Computed values

Pd2LaCd (R-3m) by GGA-PBEsol -> electronic density of states near the Fermi level (within about 0.4 eV) 0.480 states/eV per atom
HfPo (001) (Fm-3m), 5.9 Å film by GAM (remark: doubtful) -> electronic density of states near the Fermi level (within about 0.2 eV) 0.828 states/eV per atom
RuCs4O4 (010) (C2/m), 13.2 Å film by HISS -> total magnetic moment per atom 0.2 μB per atom
ZnNi3Sc2 (P6_3/mmc), Ti_Sc, 1 in 12 by r²SCAN -> electronic density of states near the Fermi level (within about 0.4 eV) 0.654 states/eV per atom
Ga2Sc4O (100) (I4/mmm), 4.2 Å film by GGA-PBEsol -> γ_surf 1.4 J/m^2
Hf2ScN3 (P-3m1) by r²SCAN -> cell volume per atom 12 A^3/atom
ScYN2 (110) (I4_1/amd), 9.9 Å film by r2SCAN+D3(BJ)-ATM -> electron affinity (EA) 2.1 eV
Cu2Ta (P6/mmm) by HSE -> calculated Eg 0.0 eV
Zn6Ag5Au (010) (Cmmm), 13.1 Å film by r²SCAN -> avg. NN distance rNN 2.658 Å, geometric slab thickness excluding atomic radii 11.76 Å, minimum nearest-neighbour distance 2.647 Å
Ni2MgCa2 (P4/mbm) by DFT-LDA -> electronic density of states near the Fermi level (within about 0.4 eV) 0.659 states/eV per atom
NiAgO2 (C2/c) by GGA-PBEsol -> electronic density of states near the Fermi level (within about 0.2 eV) 0.366 states/eV per atom, spin polarization around the Fermi energy 38.95 %, largest on-site spin moment 0.632 μB [experimental value: NiAgO2 (2H delafossite, charge-ordered tripled cell, P6322): ordered moment = 1.552 μB (for Ni, 4 K, neutron powder diffraction)]
HfTaNb6 (Amm2), Mn substituting for Ta, 16.7% Mn by MS-B86bl -> electronic density of states near the Fermi level (within about 0.4 eV) 1.334 states/eV per atom
Sn5PbTe6 (010) (C2/m), 20.1 Å film by r²SCAN -> E_vac − E_VBM 4.5 eV
Al2MgSe4 (P-42m), Va_Mg (q = 0), 28-atom cell by HSE (remark: doubtful) -> calculated largest gap near EF 1.398 eV
Sr4SbTe3 (Pm-3m), Bi_Sb, 1 in 4 by HSE -> ΔE_sub 0.2 eV
GeSi4C4Sn (Cm), C_Si (q = 0) (4-fold site), 30-atom cell, from the pure elements by r2SCAN-L (remark: doubtful: it includes the strain energy of another functional's geometry) -> E_f 3.8 eV